First-principles data

PBEsol run on monoclinic lead diselenite (PbSe2O5) [P21/c, #14] finished: computed band gap = 3.0 eV
GLLB-SC run on cubic perovskite strontium titanate, (110)-plane biaxial strain: -3.6%, cell clamped out of plane finished: computed band gap = 3.9 eV; vs observed: unstrained SrTiO3 (perovskite, Pm-3m): band gap 3.25 eV (ellipsometry)
PBEsol run on monoclinic AlNa3P2 [C2/c, #15] (remark: doubtful: it relaxed to a cell whose proportions differ from the given one's by over 8%) finished: hole eff. mass (directional harmonic avg.) = 1.530 mₑ
rigid-ion Morse (force field) run on BaSrTi2O6 [Fm-3m], -0.75% uniaxial strain along [111] finished: atomic volume = 12 Å^3/atom
PBEsol run on BaWO4 [Cmcm] finished: atomic volume = 14 Å^3/atom
PBEsol run on monoclinic SnNb2WS8 [C2/m, #12] finished: atomic volume = 21 Å^3/atom
PBEsol run on SnPbSi2O8 [Imm2], at 5 GPa finished: hole eff. mass (directional harmonic avg.) = 1.412 mₑ
PBE run on orthorhombic Co2Fe4Mn [Fmm2, #42], (001) plane strained biaxially by +1.6% finished: d_max from Fe to its first coordination shell = 2.496 angstrom, relative change in the (001) interplanar spacing = -1.104 %
CHGNet 0.3.0 (machine-learned potential) run on MgZnTe2 [P3m1], -1.6% biaxial strain in the (0001) plane finished: ΔE vs. the undeformed cell = 2.087 meV/atom, mean biaxial stress (tension positive) = -0.651 GPa
PBEsol run on monoclinic Cd3SeTe2 [Cm, #8], [001] axis strained uniaxially by -0.5% (remark: doubtful: the differences between the cells may be largely numerical noise or rounding) finished: hole eff. mass (directional harmonic avg.) = 0.127 mₑ
PBEsol run on tetragonal VW4N5 [I4/m, #87], pressure: 1.5 GPa (remark: doubtful) finished: density of states within about 0.2 eV of the Fermi energy = 0.540 states/eV per atom, maximum local spin moment = 1.727 μ_B
PBE run on trigonal Co8MoNbTa2 [P3m1, #156], (0001) plane strained biaxially by +0.8% finished: relative change in the (0001) interplanar spacing = -0.603 %
PET-OMAD-S (machine-learned potential) run on tetragonal Ru2Sr3O5Br2 [I4/mmm, #139], (001)-plane biaxial strain: +3%, cell clamped out of plane finished: ΔE vs. the undeformed cell = 11.55 meV/atom, mean biaxial stress (tension positive) = 3.344 GPa
MS2 run on CsCl-type cesium iodide finished: computed smallest direct gap = 4.647 eV; vs observed: band gap 6.2 eV
r2SCAN+rVV10 run on tetragonal gold (Au) [I4/mmm, #139] finished: atomic volume = 18 Å^3/atom; vs observed: Au (Fm-3m): volume 16.88 Å³/atom (293 K, diffraction)
PBE run on orthorhombic GeSb2SeTe3 [Imm2, #44] finished: a = 5.961 angstrom, cell length b = 6.094 angstrom, cell length c = 12.41 angstrom, D_calc = 5.731 g/cc, mean NN distance = 2.793 angstrom
vdW-DF-cx run on cubic CoMn [Pm-3m, #221] finished: net spin moment = 2.0 Bohr magnetons per atom
revPBE run on cubic NiCo3Si8 [Pm-3m, #221] finished: computed band gap = 0.0 eV
HSE06 run on cubic ordered GaSb0.5As0.5 [F-43m, #216] finished: computed band gap = 0.2 eV; vs observed: GaSb0.5As0.5 (alloy, F-43m): band gap 0.81 eV
PBE run on trigonal Ti2Si3C5 [P3m1, #156], pressure: 4 GPa finished: hole eff. mass (directional harmonic avg.) = 1.717 mₑ
PBEsol run on orthorhombic Sn2Fe3Mo3 [Amm2, #38] finished: a = 4.465 angstrom, cell length b = 5.509 angstrom, cell length c = 9.865 angstrom, D_calc = 9.482 g/cc, mean NN distance = 2.591 angstrom, shortest Sn–neighbor distance in the first coordination shell = 2.722 angstrom
rVV10 run on monoclinic manganese(II) bromide (MnBr2) [C2/m, #12] finished: mean Br-site bond distance (CN = 3) = 2.706 angstrom
LDA run on rhombohedral ordered Cd0.5Zn0.5Se [R3m, #160] finished: atomic volume = 24 Å^3/atom
PBE run on rhombohedral CdSnSSe [R3m, #160] finished: atomic volume = 25 Å^3/atom
PBEsol run on GeCrTe3, ultrathin sheet, biaxially strained in plane by +4% finished: maximum local spin moment = 3.132 μ_B
PBE run on orthorhombic ordered Mg0.75Zn0.25O [Imm2, #44], [100] axis strained uniaxially by -1% finished: a = 3.479 angstrom, cell length b = 8.608 angstrom, cell length c = 6.105 angstrom, D_calc = 3.674 g/cc, mean NN distance = 2.019 angstrom, shortest Mg–neighbor distance in the first coordination shell = 2.011 angstrom
PBE run on orthorhombic Mn2V5B7 [Cmmm, #65] finished: maximum local spin moment = 0.490 μ_B
r2SCAN+D3(BJ) run on trigonal SnTiS3Se [P3m1, #156] finished: a = 3.590 angstrom, cell length c = 11.78 angstrom, D_calc = 4.319 g/cc, mean NN distance = 2.523 angstrom
GFN1-xTB (tight binding) run on hexagonal InB5N6 [P-62m, #189] (remark: doubtful: it relaxed to a cell whose proportions differ from the given one's by over 8%) finished: CBM effective mass = 1.16 mₑ
vdW-DF-C09 run on tetragonal Cs2FCl [P4/mbm, #127] finished: computed band gap = 5.2 eV
LDA run on trigonal AlSb2PTe5 [P3m1, #156] (remark: doubtful) finished: density of states within about 0.2 eV of the Fermi energy = 0.237 states/eV per atom
PBEsol run on orthorhombic Cu2CsCl3 [Cmcm, #63] finished: D_calc = 3.979 g/cc, mean NN distance = 2.484 angstrom, a = 9.701 angstrom, cell length b = 12.24 angstrom, cell length c = 5.151 angstrom, mean first-shell distance at the Cl site = 2.347 angstrom; vs observed: a = 9.498, b = 11.887, c = 5.594 Å (diffraction, on the paper's own axes)